Computed values

Within r2SCAN+SOC, Au4CuIn [C2/m, #12] is found to have a density of states within about 0.2 eV of the Fermi energy of 0.297 states/eV per atom.
Ge3S5Te [P31m, #157] was studied in HSE06, where its calculated direct band gap equals 1.165 eV.
Within CAM-B3LYP+SOC, KLaO6Ti2 [C2/m, #12] (+2% uniaxial strain along [010]) is found to have a calculated direct band gap of 8.272 eV.
Within PET-OMat-S (machine-learned potential), MgCoNi2C [P4/mmm] (remark: without LO-TO splitting) is found to have a top zone-centre optical mode of 619 cm^-1.
Within HSE06, Cd2MgPbSe6Zn2 [Cm, #8] (remark: doubtful) is found to have a harmonic average of the effective mass of holes over crystal directions of 1.522 mₑ.
CdI2-type silicon disulfide was studied in RPA@r2SCAN, where its heat of formation equals -0.79 eV per atom. Experiment gives SiS2 (Ibam) a formation enthalpy of -250 kJ/mol (298 K, thermochemical tables).
FeCr2S4 [C2/m] (at 12 GPa) was studied in r2SCAN-L, where its density of states within about 0.2 eV of the Fermi energy equals 0.596 states/eV per atom.
epsilon-FeSi-type nickel monosilicide was studied in LDA, where its V/N equals 10.9 Å^3/atom. When NiSi (Pnma) is measured, the volume is 12.10 Å³/atom (diffraction).
Hg2Mg2SSeTe2 [Amm2, #38] (on the lattice of Cd2Mg2STe2Se) was studied in PBEsol, where its wavenumber of the lowest-lying optical phonon at the Brillouin zone centre (negative if imaginary) equals 18.84 cm^-1.
LaPd2Y [P4/mmm, #123] (on the lattice of LaYAg2) was studied in PBEsol, where its density of states within about 0.2 eV of the Fermi energy equals 0.868 states/eV per atom, its average Fermi velocity equals 4.370 10⁵ m/s, its Drude ħω_p (rms average over x, y and z) equals 5.066 eV, its free-carrier plasma energy in the ab plane equals 5.155 eV, its c-axis Drude plasma frequency equals 4.884 eV and its mean ρ0 × λ over crystal directions equals 10.34 10⁻¹⁶ Ω m².
Within WC+SOC, hcp Ni [P63/mmc] (remark: doubtful) is found to have an average Fermi velocity of 1.981 10⁵ m/s.
Within HSE12s, CuPt-ordered Ga0.5Al0.5As [R3m, #160] (+0.75% biaxial strain in the (0001) plane) is found to have a calculated band gap Eg of 1.67 eV.
Within AM05, magnesium orthosilicate [I-42d, #122] is found to have a ΔE (vs. Fd-3m phase) of -7.27 meV/atom.
Within LDA, Al2As2BSb [Imm2, #44] is found to have a calculated band gap Eg of 0.85 eV.
Within LDA, carbon [Fd-3m, #227] (+1.2% uniaxial strain along [111]) (remark: without LO-TO splitting) is found to have a top zone-centre optical mode of 1317 cm^-1. In experiments on unstrained C (diamond, Fd-3m), the highest zone-centre phonon is 1332 cm⁻¹ (single crystal, Raman).
Within HSE06, orthorhombic SnTi3 is found to have a V/N of 17.6 Å^3/atom.
Within HSE06, HfRh6Ta [P4/mmm, #123] is found to have a V/N of 14.6 Å^3/atom.
TaTiFe4 [F-43m] was studied in PBEsol, where its B0 equals 137 GPa.
Ag2BeI4 [I-42m, #121] was studied in r²SCAN, where its wavenumber of the lowest-lying optical phonon at the Brillouin zone centre (negative if imaginary) equals 27.15 cm^-1, its orientation-averaged phonon thermal conductivity at 300 K equals 0.495 W/(m K), its basal-plane (⊥ c) lattice thermal conductivity at T = 300 K equals 0.428 W/(m K), its κL along the c axis at 300 K equals 0.629 W/(m K) and its lattice thermal conductivity (κxx + κyy + κzz)/3 at 300 K with one isotope per element equals 0.495 W/(m K).
rutile tantalum dioxide was studied in HSE06, where its V/N equals 11.7 Å^3/atom. Experiment gives TaO2 (I41/a) a volume of 11.31 Å³/atom (diffraction).
AgAu4Sn3 [Pmm2, #25] (+1% uniaxial strain along [001]) was studied in r²SCAN, where its longest Ag–neighbour distance in the first coordination sphere equals 2.838 angstrom and its avg. transverse strain εT equals -0.427 %.
AuCuGa2Se4 [I-4, #82] was studied in CAM-B3LYP, where its calculated direct band gap equals 3.349 eV.
MoSi6Ta2 [C222, #21] was studied in PBEsol (remark: without LO-TO splitting), where its top zone-centre optical mode equals 424 cm^-1.
Within rVV10, tetradymite-type Bi2Se2Te (+2.4% shear strain between [1-100] and [11-20]) is found to have a strain-induced change in total energy of 1.495 meV/atom and a shear stress component of 0.625 GPa.